Benchmark for C4H8N2O6U (C2/c)

Volume
- calculated, r2SCAN+rVV10: 9.69 Å³/atom
- lab: 10.05 Å³/atom (193 K, diffraction)